{"compound": "Na3VO3Se", "space_group": "No. 161", "method": "r2SCAN+rVV10", "formation energy [eV/atom]": -2.08}
{"compound": "NaCaTaS4", "space_group": "Pnma", "method": "r2SCAN+rVV10", "formation energy [eV/atom]": -1.56}
{"compound": "strontium iodide (SrI2)", "space_group": "No. 62", "method": "r2SCAN+rVV10", "formation energy [eV/atom]": -1.92, "lab value": "SrI2 (Pbca): formation enthalpy = -562 kJ/mol (quoted from a thermochemical compilation)"}
{"compound": "thallium monotelluride (TlTe)", "space_group": "No. 140", "method": "r2SCAN+rVV10", "formation energy [eV/atom]": -0.28, "lab value": "formation enthalpy = -45 kJ/mol (at 298 K, by electromotive force measurements)"}
{"compound": "La2ZnAs4", "space_group": "No. 115", "method": "r2SCAN+rVV10", "formation energy [eV/atom]": -1.09}
{"compound": "Au4Cd9", "space_group": "I-43m", "system": "no spin", "method": "DFT-r2SCAN", "formation energy [eV/atom]": -0.11}
{"compound": "NaZnP7", "space_group": "No. 1", "method": "r2SCAN+rVV10", "formation energy [eV/atom]": -0.18}
{"compound": "KMoO3F", "space_group": "No. 11", "method": "DFT-HSE06", "formation energy [eV/atom]": -2.25}
{"compound": "CsAu2F7", "space_group": "No. 5", "method": "DFT-r2SCAN", "formation energy [eV/atom]": -1.61}
{"compound": "GdSbO2Br2", "space_group": "No. 99", "method": "r2SCAN+rVV10", "formation energy [eV/atom]": -2.17}
{"compound": "Mo5Re3", "space_group": "No. 134", "method": "DFT-r2SCAN", "formation energy [eV/atom]": 0.01}
{"compound": "Li4MgS3", "space_group": "No. 166", "method": "DFT-r2SCAN", "formation energy [eV/atom]": -1.53}
{"compound": "Cu3Ge", "space_group": "Pnma", "system": "no spin", "method": "DFT-r2SCAN", "formation energy [eV/atom]": 0.06}
{"compound": "MgZn12", "space_group": "No. 139", "method": "DFT-r2SCAN", "formation energy [eV/atom]": -0.01}
{"compound": "HfBeZn", "space_group": "No. 187", "method": "DFT-r2SCAN", "formation energy [eV/atom]": -0.23}
{"compound": "MgMnGe", "space_group": "No. 129", "method": "r2SCAN+rVV10", "formation energy [eV/atom]": -0.31}